Computed values

PBEsol predicts that orthorhombic copper zinc silicon sulfide (-0.75% biaxial strain in the (001) plane) has a volume of 17.4 Å³/atom. When unstrained Cu2ZnSiS4 (Pmn21) is measured, the volume is 18.26 Å³/atom (296 K, diffraction).
HSE06 predicts that Cd2OTe3Zn2 (C2) has a volume of 26.2 Å³/atom.